Computed values

compound & symmetry & system & experiment & theory & remark & result \\
\hline
Lu2Pd2Si & P4/mbm & - & - & PBEsol & - & density of states within about 0.2 eV of the Fermi level 0.490 states/eV per atom \\
Ta3NbCN3 & Cm & - & - & PET-OMAD-S (machine-learned potential) & - & volume 13 Å³/atom \\
ZrV3N4 & Pm-3m & - & - & MACE-MPA-0 (machine-learned potential) & - & longitudinal speed of sound in a polycrystal 7.471 km/s; transverse speed of sound in a polycrystal 3.755 km/s; elastic Debye temperature 587.3 K \\
In2GaSb3 & Cm & - & - & MACE-MPA-0 (machine-learned potential) & - & bulk modulus 43 GPa \\
La2AuCuSe4 & Pma2 & biaxially strained by -2.4% in the (001) plane & - & PBEsol & - & theoretical band gap 1.1 eV \\
Ru2CoNiAl4 & R-3m & - & - & LDA & - & theoretical band gap 0.0 eV \\
Cu3Ag3Sn2 & Pmm2 & - & - & PW91 & - & density of states within about 0.2 eV of the Fermi level 0.267 states/eV per atom \\
ferroelectric orthorhombic hafnium dioxide & - & - & HfO2 (phase not stated): smallest direct gap = 5.9 eV & r2SCAN+rVV10 & - & theoretical smallest direct gap 5.166 eV \\
scandium orthotantalate (ScTaO4) & Cmc21 & P = 5 GPa & - & PBE & doubtful & mean electron effective mass 2.11 m_e \\
CO2 & P3121 & - & CO2 (cubic): refractive index = 1.4 (at 589 nm, solid CO2) & PBE & - & mean electronic relative permittivity 3.427; long-wavelength refractive index (mean over directions) 1.851; birefringence (extraordinary less ordinary index) 0.046 \\
Al2TeSe & Fmmm & - & - & MACE-MPA-0 (machine-learned potential) & without LO-TO splitting & highest zone-center phonon frequency 366 cm-1 \\
AgFeGeO4 & P6222 & - & - & PBE+U & - & lattice constant a 6.009 Å; lattice constant c 11.38 Å \\
YScGaN3 & Cm & +3% biaxial strain in the (001) plane & - & PBEsol & - & volume 12 Å³/atom \\
Ga4TeSeS2 & P3m1 & biaxially strained by -1.2% in the (0001) plane & - & PBEsol0 & - & theoretical smallest direct gap 1.647 eV \\
SC16 GaAs & Pa-3 & - & GaAs (F-43m): Poisson's ratio = 0.244 (isotropic average of measured elastic constants) & PBEsol & doubtful & Poisson's ratio (Hill average) 0.234 \\
zinc-blende gallium mononitride & - & (001) plane strained biaxially by +3%, remaining dimensions unchanged & unstrained GaN (cubic, F-43m): band gap = 3.23 eV (300 K) & HSE06@PBE & - & theoretical smallest direct gap 2.463 eV \\